8H-zinc sulfide in P6$_3$mc, #186 (+2% biaxial strain in the (0001) plane) was studied in DFT (PBEsol), where its effective mass of electrons equals 0.16 m0. In the lab, unstrained ZnS (phase not stated) shows an electron mass of 0.28 m_e (at Γ).

Within DFT (PBEsol), B2 AuZn in Pm$\bar{3}$m, #221 (remark: without LO-TO splitting) is found to have a highest phonon wavenumber at q = 0 (without LO–TO splitting) of 146 1/cm.

Within DFT (PBE), an ultrathin sheet of BiSbSe$_2$Te (+1% biaxial strain in its plane) is found to have a lowest zone-center optical phonon frequency (negative if imaginary) of 42.94 1/cm.

YLuAl2O6 in P-3m1 (-3.6% biaxial strain in the (0001) plane) was studied in DFT (PBEsol), where its V/N equals 11.0 A^3/atom.

TaTi$_2$N$_3$ in R32, #155 was studied in rSCAN, where its V/N equals 10.1 A^3/atom.

Sc2InAlO6 in R3 (+2% biaxial strain in the (0001) plane) was studied in HSE03, where its calculated smallest direct gap equals 4.397 eV.

Within DFT (PBE), Ba$_2$TiSnO$_6$ in Fm$\bar{3}$m, #225 (+0.75% biaxial strain in the (110) plane) is found to have a ΔE vs. the undeformed cell of 1.296 meV/atom and a mean in-plane normal stress in the tension-positive convention of 2.244 GPa.

Au in Im-3m was studied in DFT (PBEsol), where its V/N equals 17.1 A^3/atom. In experiments on Au (Fm-3m), the volume is 16.96 Å³/atom (diffraction).

Within r2SCAN meta-GGA, NbTi$_2$Si$_2$Ge in P2/m, #10 (+1.5% biaxial strain in the (001) plane) is found to have an average DOS within approximately ±0.2 eV of the Fermi level of 0.457 states/eV per atom, a ΔE vs. the undeformed cell of 4.275 meV/atom and a mean in-plane normal stress in the tension-positive convention of 3.108 GPa.

HfTa$_3$N$_4$ in R$\bar{3}$m, #166 was studied in revPBE (remark: doubtful: it includes the strain energy of another functional's geometry), where its formation energy from the elements equals -0.91 eV/atom.

Within r2SCAN meta-GGA, ordered Ge$_{0.125}$Si$_{0.875}$ in Pm, #6 is found to have a V/N of 20.4 A^3/atom.

In$_2$NAs in P$\bar{4}$m2, #115 (on the lattice of In2NP) was studied in PET-MAD-S 1.6 (machine-learned potential), where its single-crystal elastic constant C44 equals 32.61 GPa, its ν (Hill average) equals 0.373, its longitudinal wave velocity of the polycrystalline aggregate equals 4.784 km/s, its isotropic aggregate V$_S$ equals 2.154 km/s and its Debye temperature from elastic constants equals 265.8 K.

CaCr$_2$P$_2$O$_{10}$ in Fddd, #70 was studied in r2SCAN meta-GGA, where its calculated band gap on the k-point mesh, which may exceed the true gap (0 if below 0.1 eV) equals 0.00 eV.

Within DFT (PBEsol), NiZnInBi in P3m1, #156 (+1.5% biaxial strain in the (0001) plane) is found to have a V/N of 20.3 A^3/atom.

Hf$_5$Nb$_3$N$_8$ in P2/m, #10 (-1% uniaxial strain along [100]) was studied in DFT (PBE), where its maximum first-shell bond length around nitrogen equals 2.351 Å and its mean ε$_{trans}$ equals 0.289 %.

Within PET-OMAD-S+D3(BJ) (machine-learned potential), ZrSn$_3$S$_8$ in R$\bar{3}$m, #166 (+3% biaxial strain in the (0001) plane, other dimensions held) is found to have a ΔE vs. the undeformed cell of 12.92 meV/atom and a mean in-plane normal stress in the tension-positive convention of 3.022 GPa.